How well do first-principles methods describe CsCl-type LiPd (Pm-3m)?

### Volume
| source | value | notes |
|---|---|---|
| r²SCAN | 12.96 Å³/atom | calculated |
| AM05 | 12.74 Å³/atom | calculated |
| LDA | 12.11 Å³/atom | calculated |
| WC | 12.78 Å³/atom | calculated |
| MS-B86bl | 13.13 Å³/atom | calculated |
| PET-MAD-S 1.6 (machine-learned potential) | 13.01 Å³/atom | calculated |
| vdW-DF3-opt2 | 12.98 Å³/atom | calculated |
| SevenNet-l3i5 (machine-learned potential) | 13.53 Å³/atom | calculated |
| PBEsol | 12.7 Å³/atom | calculated |
| PBE | 13.4 Å³/atom | calculated |
| PET-OMAD-S (machine-learned potential) | 12.69 Å³/atom | calculated |
| BEEF-vdW | 13.74 Å³/atom | calculated |
| optB86b-vdW | 13.01 Å³/atom | calculated |
| HSE06 | 13.16 Å³/atom | calculated |
| experiment | 13.19 Å³/atom | diffraction |
| experiment | 13.31 Å³/atom | diffraction |

### Lattice constant a
| source | value | notes |
|---|---|---|
| r²SCAN | 2.959 Å | calculated |
| PBEsol | 2.94 Å | calculated |
| PBE | 2.991 Å | calculated |
| experiment | 2.977 Å | diffraction |
| experiment | 2.986 Å | diffraction |